[MACE-MPA-0 (machine-learned potential)] HgZn3S3Te (#8): lowest zone-centre optic mode frequency (negative when imaginary) = 29.79 cm-1
[PET-OMat-S (machine-learned potential)] LiLu4GaS8 (#216): G_Hill = 25.26 GPa, E_Hill = 65.81 GPa, C11 = 84.59 GPa, C12 = 41.06 GPa, C44 = 27.90 GPa
[PBE] Ga7Te10 (#155), -1% equibiaxial strain in (0001): harmonic mean of the directional hole effective masses = 2.007 mₑ, strain-induced change in total energy = 0.975 meV/atom, average in-plane stress (σ_xx + σ_yy)/2 (tensile > 0) = -0.359 GPa
[LDA] Cd3H4O5 (P-3m1): ΔH_f = -1.24 eV/atom
[PBE+D3(BJ)] BiTaPI (#156): ρ_calc = 9.426 g/cc, mean distance to the closest neighbouring atom = 2.841 angstrom, lattice parameter a = 3.510 angstrom, lattice parameter c = 27.13 angstrom, Ta-site bond distance averaged over the first neighbor shell = 2.639 angstrom
[HSEsol] MgSc6HfO12 (#5), -1.5% equibiaxial strain in (001): calculated band-gap energy = 5.23 eV
[rSCAN] ordered Sn0.5Si0.5O2 (#216), pressurized to 2 GPa: calculated band-gap energy = 3.86 eV
[PBEsol] ScCuO2 (P3m1) (remark: doubtful): harmonic mean of the directional hole effective masses = 6.146 mₑ
[PBE] perovskite BaZrS3 (Pnma), -1.5% biaxial strain in the (010) plane: calculated band-gap energy = 0.97 eV [measured: unstrained BaZrS3 (Pnma): band gap 1.92 eV (single crystal, 295 K, band-to-band photoluminescence)]
[rev-vdW-DF2] CoAuAs4 (C2/m): cell volume per atom = 18.2 Å3/atom
[GFN1-xTB (tight binding)] ordered Zr0.25Ti0.75O2 (#12), pressurized to 12 GPa: cell volume per atom = 9.0 Å3/atom
[PBE] Ge5SSeTe3 (#8), [010] axis strained by +3%, remaining dimensions unchanged: calculated minimum direct energy gap = 0.692 eV